How well do first-principles methods describe C6H6N2O4S (P21)?

Volume: calculated: r2SCAN+rVV10 10.08 Å³/atom | measured: 10.79 Å³/atom (273 K, diffraction)